r2SCAN meta-GGA predicts that AcAuGa6 (space group P4/mmm) has a principal EFG component Vzz at the Ac site of 4.19 ×10²¹ V/m² and a ηQ(Ac) of 0.00.

r2SCAN+U shifted to the HSE06 gap gives inverse weberite MnGaF5·2H2O a zero-frequency electronic refractive index of 1.45, an ε∞ of 2.09, a n at 589 nm of 1.46, a long-wavelength refractive-index anisotropy of 0.031, a birefringence at a wavelength of 589 nm of 0.031 and an Abbe coefficient of 82.

r2SCAN meta-GGA predicts that Sr2Pd4AlSn3 (space group P-4m2, tetragonal) has a principal EFG component Vzz at the Sr site of 0.97 ×10²¹ V/m², a ηQ(Sr) of 0.49, a modulus of the strontium nuclear quadrupole coupling e²Qq/h of 7.16 MHz, a highest-frequency Sr NQR line of 1.17 MHz, a principal EFG component Vzz at the Al site of -0.56 ×10²¹ V/m² and a ηQ(Al) of 0.00.

r2SCAN meta-GGA gives Y3Mg2Ag (space group P4/mmm) a μ0M of 0.018 T and a spin polarization of the density of states at the Fermi level of -6 %.

r2SCAN meta-GGA predicts that Sc2Pd2Al (space group Immm) has a D(EF) of 0.61 per eV per atom.

r2SCAN+rVV10 predicts that C5H9N2O8Sm (space group C222_1, orthorhombic) has a conduction-band effective mass of 6.70 m0.

HSE06 hybrid DFT gives CdIn4P4S (space group R3m, rhombohedral) a computed minimum direct energy gap of 1.30 eV and a computed band gap including spin-orbit coupling of 1.27 eV.

r2SCAN+rVV10 gives Sr4AuBi2 (space group R-3m) a ratio of absorption cross-section to particle volume for a small sphere suspended in water at wavelengths of 400 to 700 nm of 10 μm²/μm³ and a ratio of absorption cross-section to particle volume for a small sphere suspended in water at wavelengths of 700 to 1350 nm of 7.0 μm²/μm³.

r2SCAN meta-GGA predicts that Mn4Ni8Ga3Ge (space group R-3m, rhombohedral) has a Ga 4p PDOS per atom integrated over occupied states of 2.9, an occupied Ga 4p band centre relative to EF of -4.12 eV, a Ge 4s PDOS per atom integrated over occupied states of 1.5, an occupied Ge 4s band centre relative to EF of -10.08 eV, a Ge 4p PDOS per atom integrated over occupied states of 3.4 and an occupied Ge 4p band centre relative to EF of -4.68 eV.

r2SCAN meta-GGA gives B2 VMn a reflectance (λ = 450 nm) of 49 %, a reflectance (λ = 550 nm) of 47 %, a reflectance (λ = 633 nm) of 47 % and a reflectance (λ = 650 nm) of 47 %.

r2SCAN+U shifted to the HSE06 gap predicts that Ni(BF4)F (space group C2/c, monoclinic) has a direct-transition absorption onset at α = 1 × 10⁴ cm⁻¹ of 6.42 eV, a computed absorption threshold measured from the band-gap energy of 0.61 eV, a direct-transition absorption onset at α = 10 × 10⁴ cm⁻¹ of 7.31 eV, an α_dir(589 nm) of 0.00 per μm and a limiting efficiency of a 0.5-micrometre-thick solar cell based on the direct absorption spectrum of 0.0 %.

r2SCAN meta-GGA gives Mg2SbN (space group P6_3/mmc, hexagonal) an incompressibility of 80 GPa.

r2SCAN meta-GGA predicts that Sc3P2Te (space group P-3m1) has a ratio of absorption cross-section to particle volume for a small sphere suspended in water at wavelengths of 400 to 700 nm of 11 μm²/μm³ and a ratio of absorption cross-section to particle volume for a small sphere suspended in water at wavelengths of 700 to 1350 nm of 8.1 μm²/μm³.

r2SCAN meta-GGA gives Sr2FeScAsO3 (space group P4/nmm, tetragonal) an E_f of -2.57 eV/atom.

r2SCAN meta-GGA gives IrCuAg (space group P4/nmm) a shortest Ir–Cu distance of 2.64 angstrom, a first-neighbor distance r(Ir–Ir) of 2.64 angstrom and a shortest Cu–Ag distance of 2.72 angstrom.

r2SCAN meta-GGA predicts that Y2Zn16Si (space group R3m) has an imaginary part of the interband dielectric function at 3 eV of 23 and an imaginary part of the interband dielectric function at 5 eV of 5.5.

When HoVO4 (I41/amd) is measured, the band gap is 3.79 eV (optical absorption). HSE06 hybrid DFT gives holmium vanadate (space group I4_1/amd, tetragonal) (remark: 4f levels left out) a computed minimum direct energy gap of 4.48 eV.

r2SCAN meta-GGA predicts that ZrMn6Ge5Sb (space group P-6m2) has a modulus of rigidity (G) of 84.3 GPa, a Young's modulus E of 207 GPa, a lateral contraction ratio ν of 0.22, a density of 7.82 g/cm^3, an incompressibility K of 125 GPa and a Ranganathan–Ostoja-Starzewski anisotropy index of 0.07.

r2SCAN meta-GGA gives the 193Ir Mössbauer spectrum of IrPt7 (space group Fm-3m) an Ir isomer shift relative to Ir metal of -0.68 mm/s and an Ir quadrupole splitting of 0.00 mm/s.

r2SCAN+rVV10 predicts that C12H10Cl3N2Sb (space group P-1, triclinic) has an E_f of -0.15 eV/atom.

r2SCAN meta-GGA predicts that Mg5ZrAg6 (space group Immm, orthorhombic) has a ⟨q_Bader⟩(Mg) of 1.55 e, a ⟨q_Bader⟩(Zr) of 1.43 e and a ⟨q_Bader⟩(Ag) of -1.53 e.

r2SCAN+rVV10 gives LaSb3Se6 (space group P2_1/m, monoclinic) a La 5d PDOS per atom integrated over occupied states of 1.8, a La 4f PDOS per atom integrated over occupied states of 0.2, a DOS-weighted average of E − E_VBM over occupied La 4f states of -1.56 eV, a Sb 5s PDOS per atom integrated over occupied states of 1.9, a DOS-weighted average of E − E_VBM over occupied Sb 5s states of -8.47 eV and a Sb 5p PDOS per atom integrated over occupied states of 2.5.

r2SCAN+rVV10 gives Gd2GeBr2 (space group P-3m1, trigonal) a Néel temperature of 16 K, a T_MFA of 37 K, a θCW of -73 K, a magnon bandwidth of 3.8 meV and a highest magnon speed of 2.0 km/s.

r2SCAN meta-GGA gives TaV2Sn (space group P4/mmm, tetragonal) a logarithmic volume derivative of the magnetic moment of 2.88 and an incompressibility K of 126 GPa.